| Crystal | Space group | Case | Method | Result | experiment |
|---|---|---|---|---|---|
| AlBN$_{2}$ | P3m1 | - | PBE | lattice constant a 2.860 Å; lattice constant c 9.391 Å; density 3.285 g/cm³; mean distance to the nearest neighbour 1.665 Å; shortest distance from N to its first shell of neighbours 1.523 Å; longest distance from N to its first shell of neighbours 1.901 Å | - |
| Ge2Si | Imm2 | at 4 GPa | PBEsol | lattice constant a 3.892 Å; lattice constant b 11.65 Å; lattice constant c 5.486 Å; density 4.627 g/cm³; mean distance to the nearest neighbour 2.368 Å | - |
| Ni$_{4}$Ti$_{3}$Al | Im$\bar{3}$m | - | PBEsol | lattice constant a 5.899 Å; density 6.558 g/cm³; mean distance to the nearest neighbour 2.554 Å | - |
| TiTaC$_{2}$ | P4/mmm | - | PBE | lattice constant a 3.125 Å; lattice constant c 4.402 Å; density 9.768 g/cm³; mean distance to the nearest neighbour 2.201 Å | - |
| YInSc$_{5}$N$_{7}$ | Cm | +1% biaxial strain in the (001) plane | PBEsol | lattice constant a 10.78 Å; lattice constant b 3.256 Å; lattice constant c 9.605 Å; density 5.218 g/cm³; mean distance to the nearest neighbour 2.229 Å; shortest distance from Y to its first shell of neighbours 2.343 Å | - |
| K$_{2}$NaNi$_{2}$F$_{7}$ | I4/mmm | - | PBE+U | lattice constant a 4.026 Å; lattice constant c 21.12 Å | - |
| α-Si$_{3}$N$_{4}$ | - | +1% biaxial strain in the (0001) plane | PBE | lattice constant a 7.887 Å; lattice constant c 5.630 Å; density 3.072 g/cm³; mean distance to the nearest neighbour 1.746 Å; shortest distance from N to its first shell of neighbours 1.738 Å; longest distance from N to its first shell of neighbours 1.766 Å | unstrained Si3N4 (α, P31c): a = 7.748 Å (X-ray diffraction), density = 3.2 g/cm³ (300 K) |
| Pb$_{4}$SSe$_{3}$ | P4/mmm | -1.5% uniaxial strain along [001] | PBEsol | lattice constant a 4.283 Å; lattice constant c 11.96 Å; density 8.310 g/cm³; mean distance to the nearest neighbour 2.969 Å; shortest distance from Pb to its first shell of neighbours 2.930 Å; longest distance from Pb to its first shell of neighbours 3.049 Å | - |
| LaLuAl$_{2}$O$_{6}$ | R32 | - | PBEsol | lattice constant a 5.297 Å; lattice constant c 12.82 Å; density 7.416 g/cm³; mean distance to the nearest neighbour 1.976 Å; shortest distance from Lu to its first shell of neighbours 2.226 Å; longest distance from Lu to its first shell of neighbours 2.226 Å | - |
| MgAl$_{2}$S$_{2}$Se$_{2}$ | R$\bar{3}$m | -1.6% biaxial strain in the (0001) plane | PBE+D3(BJ) | lattice constant a 3.725 Å; lattice constant c 37.66 Å; density 3.307 g/cm³; mean distance to the nearest neighbour 2.292 Å; shortest distance from Mg to its first shell of neighbours 2.538 Å; longest distance from Mg to its first shell of neighbours 2.538 Å | - |
| Mg$_{2}$Cd$_{2}$S$_{3}$Se | Cmmm | +1% biaxial strain in the (010) plane | PBE | lattice constant a 7.777 Å; lattice constant b 10.83 Å; lattice constant c 3.886 Å; density 4.551 g/cm³; mean distance to the nearest neighbour 2.700 Å; shortest distance from Cd to its first shell of neighbours 2.676 Å | - |
| ScYAl$_{2}$O$_{6}$ | I$\bar{4}$2m | at 5 GPa | LDA | lattice constant a 5.048 Å; lattice constant c 7.227 Å; density 5.118 g/cm³; mean distance to the nearest neighbour 1.909 Å; mean distance from the Y site to its 8 nearest neighbours 2.410 Å | - |
| Tb$_{4}$Fe$_{3}$B$_{6}$ | C2/m | - | PBE | lattice constant a 9.305 Å; lattice constant b 5.335 Å; lattice constant c 7.468 Å; β of the conventional cell 105.3 ° | - |
| ScGe2SbTe5 | P3m1 | +1% uniaxial strain along [11-20] | rev-vdW-DF2 | lattice constant a 4.217 Å; lattice constant c 17.01 Å; density 5.984 g/cm³; mean distance to the nearest neighbour 2.925 Å; shortest distance from Sc to its first shell of neighbours 2.886 Å; longest distance from Sc to its first shell of neighbours 3.025 Å | - |
| chalcopyrite AgGaSe2 | I-42d | -3.6% biaxial strain in the (001) plane | PBEsol | lattice constant a 5.703 Å; lattice constant c 11.68 Å; density 5.868 g/cm³; mean distance to the nearest neighbour 2.454 Å; shortest distance from Ga to its first shell of neighbours 2.417 Å; longest distance from Ga to its first shell of neighbours 2.417 Å | unstrained AgGaSe2 (chalcopyrite, I-42d): a = 5.973, c = 10.85 Å, density = 5.84 g/cm³ (X-ray) |
| MnPdTe$_{2}$ | P$\bar{3}$m1 | -1% uniaxial strain along [0001] | PBEsol | lattice constant a 4.144 Å; lattice constant c 5.635 Å; density 8.252 g/cm³; mean distance to the nearest neighbour 2.769 Å; shortest distance from Mn to its first shell of neighbours 2.762 Å; longest distance from Mn to its first shell of neighbours 2.818 Å | - |
| Mg$_{2}$SnSiN$_{4}$ | I$\bar{4}$ | - | PBE | lattice constant a 4.742 Å; lattice constant c 8.888 Å; density 4.178 g/cm³; mean distance to the nearest neighbour 1.898 Å; shortest distance from Mg to its first shell of neighbours 2.090 Å; longest distance from Mg to its first shell of neighbours 2.133 Å | - |
| Au$_{5}$Ag$_{2}$ | R$\bar{3}$m | +0.75% biaxial strain in the (0001) plane | PBE | lattice constant a 2.940 Å; lattice constant c 50.50 Å; density 15.82 g/cm³; mean distance to the nearest neighbour 2.931 Å; shortest distance from Au to its first shell of neighbours 2.924 Å; longest distance from Au to its first shell of neighbours 2.963 Å | - |
| TaSiC2 | P3m1 | - | PBEsol | lattice constant a 3.199 Å; lattice constant c 16.45 Å; density 7.962 g/cm³; mean distance to the nearest neighbour 1.957 Å | - |
| Ti2PtPdSi2 | Pmn21 | +1.2% uniaxial strain along [001] | r2SCAN | lattice constant a 3.768 Å; lattice constant b 6.330 Å; lattice constant c 7.455 Å; density 8.470 g/cm³; mean distance to the nearest neighbour 2.487 Å; shortest distance from Ti to its first shell of neighbours 2.636 Å | - |
| Cu$_{2}$InAlO$_{4}$ | P$\bar{3}$m1 | - | PBE | lattice constant a 3.104 Å; lattice constant c 11.65 Å; density 5.690 g/cm³; mean distance to the nearest neighbour 1.917 Å | - |
| GeSi11 | P3m1 | - | r2SCAN | lattice constant a 3.841 Å; lattice constant c 19.07 Å; density 2.601 g/cm³; mean distance to the nearest neighbour 2.358 Å | - |
| Tl$_{6}$SiGeF$_{14}$ | Cmmm | at 3 GPa | r2SCAN | lattice constant a 10.85 Å; lattice constant b 10.89 Å; lattice constant c 5.832 Å; density 7.678 g/cm³; mean distance to the nearest neighbour 2.114 Å; shortest distance from Si to its first shell of neighbours 1.694 Å | - |
| CoPt$_{3}$Si$_{8}$ | Cmmm | -1.5% uniaxial strain along [001] | PBE | lattice constant a 8.062 Å; lattice constant b 11.61 Å; lattice constant c 3.929 Å; density 7.844 g/cm³; mean distance to the nearest neighbour 2.395 Å; shortest distance from Si to its first shell of neighbours 2.337 Å | - |
| Fe$_{2}$GeS$_{2}$Se | Pc | - | PBEsol | lattice constant a 5.700 Å; lattice constant b 5.618 Å; lattice constant c 5.713 Å; density 6.429 g/cm³; mean distance to the nearest neighbour 2.214 Å; β of the conventional cell 112.4 ° | - |
| WMo$_{3}$S$_{5}$Se$_{3}$ | Cm | +2.4% biaxial strain in the (100) plane | PBE+D3(BJ) | lattice constant a 25.14 Å; lattice constant b 3.275 Å; lattice constant c 5.668 Å; density 6.348 g/cm³; mean distance to the nearest neighbour 2.448 Å; shortest distance from W to its first shell of neighbours 2.411 Å | - |
| Co$_{2}$RhNiP$_{2}$ | P$\bar{6}$2m | +1% uniaxial strain along [0001] | PBE | lattice constant a 6.003 Å; lattice constant c 6.749 Å; density 8.075 g/cm³; mean distance to the nearest neighbour 2.270 Å; shortest distance from Rh to its first shell of neighbours 2.219 Å; longest distance from Rh to its first shell of neighbours 2.388 Å | - |
| Na3PS4 | I-43m | - | PBEsol | lattice constant a 6.918 Å; density 2.289 g/cm³; mean distance to the nearest neighbour 2.349 Å | a = 6.978 Å (powder), density = 2.2 g/cm³ (cubic, approximate value) |
| Li$_{2}$MnF$_{6}$ | P$\bar{3}$1c | +1.5% uniaxial strain along [0001] | PBE | lattice constant a 4.987 Å; lattice constant c 9.151 Å; density 3.080 g/cm³; mean distance to the nearest neighbour 1.891 Å; shortest distance from Mn to its first shell of neighbours 1.836 Å; longest distance from Mn to its first shell of neighbours 1.836 Å | - |
| Li$_{2}$TaNbO$_{6}$ | R$\bar{3}$ | -1% biaxial strain in the (0001) plane | PBEsol | lattice constant a 5.114 Å; lattice constant c 13.83 Å; density 6.103 g/cm³; mean distance to the nearest neighbour 1.969 Å; shortest distance from Li to its first shell of neighbours 1.967 Å; longest distance from Li to its first shell of neighbours 1.967 Å | - |
| Li4Au2GaPb | R3m | -3% biaxial strain in the (10-10) plane | PBE | lattice constant a 4.637 Å; lattice constant c 22.17 Å; density 8.742 g/cm³; mean distance to the nearest neighbour 2.649 Å; shortest distance from Ga to its first shell of neighbours 2.593 Å; longest distance from Ga to its first shell of neighbours 2.802 Å | - |
| CaGa$_{2}$As$_{2}$ | R$\bar{3}$m | - | PBE | lattice constant a 4.036 Å; lattice constant c 25.23 Å; density 4.610 g/cm³; mean distance to the nearest neighbour 2.615 Å | CaGa2As2 (trigonal): density = 4.793 g/cm³ (200 K, calculated from X-ray cell) |